DFT results

When hexagonal Fe11Mo3Ti5 [#187] is calculated with r²SCAN, the computed Eg is 0.00 eV. We ran r2SCAN+U+rVV10 on triclinic AgF2MnO4Sb [#2] and found that its volume is 11.4 Å³/atom. When monoclinic NiSe5Zr [#11] is calculated with r2SCAN+rVV10, the calculated density is 5.85 g/cm^3, the decomposition energy (negative if stable) is 32 meV per atom, the cohesive energy (E_coh) is 4.31 eV per atom and the DOS(EF) is 0.21 per eV per atom. We ran r²SCAN on tetragonal B2BeO4 [#108] and found that its net magnetic moment μ is 0.00 Bohr magnetons per atom. When triclinic MoNbS5Zr [#2] is calculated with r2SCAN+rVV10, the calculated density is 4.76 g/cm^3, the decomposition energy (negative if stable) is 96 meV per atom, the cohesive energy (E_coh) is 5.57 eV per atom and the DOS(EF) is 0.31 per eV per atom. We ran r2SCAN+U on λ-CoO2 and found that its volume is 10.3 Å³/atom. Experiment gives CoO2 (Cm) a volume of 10.12 Å³/atom (diffraction). We ran r2SCAN+rVV10 on triclinic NbPSeTe3 [#2] and found that its computed Eg is 0.00 eV. We ran r²SCAN on a (10-2)-oriented surface of monoclinic MgN6NiTi4 [#11] and found that its work function is 3.57 eV. When the (101) surface of Ti4Cr2InGe [P-4m2] is calculated with r²SCAN, the surface energy is 1.99 J/m2. When a (0001)-oriented surface of rhombohedral Cs6Te14Ti7 [#148] is calculated with r²SCAN, the surface energy is 0.28 J/m2. When orthorhombic BNiO4Pb [#62] is calculated with r2SCAN+U, the maximum local moment m_max is 1.01 μ_B, the net magnetization is 0.14 T and the energy by which FM order is favored over the best competing order is 3 meV per magnetic atom. When SrYAuTe3 [Cmcm] is calculated with r2SCAN+rVV10, the calculated density is 6.95 g/cm^3 and the cohesive energy (E_coh) is 4.32 eV per atom. When LiMgGaAlPbBi [P4/mmm] is calculated with r²SCAN, the calculated density is 6.40 g/cm^3, the decomposition energy (negative if stable) is 158 meV per atom, the cohesive energy (E_coh) is 2.58 eV per atom and the DOS(EF) is 0.36 per eV per atom. When tetragonal AcCo2Si2 [#139] is calculated with r²SCAN, the volume is 17.6 Å³/atom. We ran r²SCAN on monoclinic Li2Se [#12] and found that its calculated density is 2.84 g/cm^3 and its cohesive energy (E_coh) is 3.29 eV per atom. In experiments on Li2Se (Fm-3m), the cohesive energy is 3.34 eV per atom (heats of formation). In experiments on Li2Se (fluorite, Fm-3m), the density is 2.83 g/cm³ (X-ray). We ran LDA on ScTaMn4 [F-43m] and found that its heat of formation is -0.16 eV per atom. When the (02-21) surface of Au2Sn3S4 [R-3m] is calculated with r2SCAN+rVV10 (remark: perhaps lowered by a distortion), the surface energy is 0.22 J/m2. When R8 Ge is calculated with r²SCAN, the net magnetic moment μ is 0.00 Bohr magnetons per atom. We ran r2SCANh on Be3P2 [Ia-3] and found that its computed smallest direct band-gap energy Eg,dir is 1.64 eV, its calculated density is 2.24 g/cm^3 and its decomposition energy (negative if stable) is 29 meV per atom. Experimentally, Be3P2 (Ia-3) has a density of 2.25 g/cm³ (α). We ran r²SCAN on tetragonal Fe12N3Pd4 [#123] and found that its maximum local moment m_max is 3.06 μ_B, its net magnetization is 1.86 T, its spin polarization ratio at the Fermi energy (absolute value) is 72 % and its energy by which FM order is favored over the best competing order is 41 meV per magnetic atom. When rhombohedral Ga4Mn2Mo3Ru6Sc [#166] is calculated with r²SCAN, the calculated density is 9.62 g/cm^3, the decomposition energy (negative if stable) is 62 meV per atom, the cohesive energy (E_coh) is 5.07 eV per atom and the DOS(EF) is 0.29 per eV per atom. We ran r²SCAN on Mg2AuF6 [P42/mnm] and found that its net magnetic moment μ is 0.00 Bohr magnetons per atom. When GaRuO4 [P-421m] is calculated with HSE06, the net magnetic moment μ is 0.00 Bohr magnetons per atom. When the (112) surface of ZnMnO2 [I-42d] is calculated with r²SCAN (remark: may be polar), the surface energy is 1.35 J/m2. We ran r²SCAN on Mn2IrAl [Pmn21] and found that its calculated density is 9.82 g/cm^3, its decomposition energy (negative if stable) is -24 meV per atom, its cohesive energy (E_coh) is 4.87 eV per atom and its DOS(EF) is 0.44 per eV per atom. When orthorhombic CuH6RaRh [#57] is calculated with r²SCAN, the frequency of the lowest-lying optic mode at the zone centre is 43 cm^-1 and the highest Γ-point phonon frequency without LO–TO splitting is 1969 cm^-1. When tetragonal Mn2N2Ra [#139] is calculated with r²SCAN, the maximum local moment m_max is 3.36 μ_B, the net magnetization is 0.00 T and the energy by which FM order is favored over the best competing order is -873 meV per magnetic atom. We ran r²SCAN on a (101)-oriented surface of tetragonal AlCo6Si [#123] and found that its surface energy is 2.46 J/m2. We ran r2SCAN+rVV10 on trigonal NiTe [#164] and found that its calculated density is 7.05 g/cm^3, its cohesive energy (E_coh) is 3.86 eV per atom and its DOS(EF) is 0.687 per eV per atom. Measurements on NiTe (P63/mmc) find a cohesive energy of 660 kJ/mol, or 3.42 eV per atom (heats of formation). Measurements on NiTe (imgreite, P63/mmc) find a density of 8.47 g/cm³ (calculated from X-ray cell). When orthorhombic CFeO4Tl [#18] is calculated with r2SCAN+U, the maximum local moment m_max is 4.00 μ_B, the net magnetization is 0.00 T and the energy by which FM order is favored over the best competing order is -132.8 meV per magnetic atom. We ran r²SCAN on orthorhombic ordered In0.5Al1.5O3 [#29] and found that its net magnetic moment μ is 0.00 Bohr magnetons per atom. We ran r²SCAN on monoclinic Al3Cs3F18LiNaTi [#8] and found that its volume is 17.4 Å³/atom.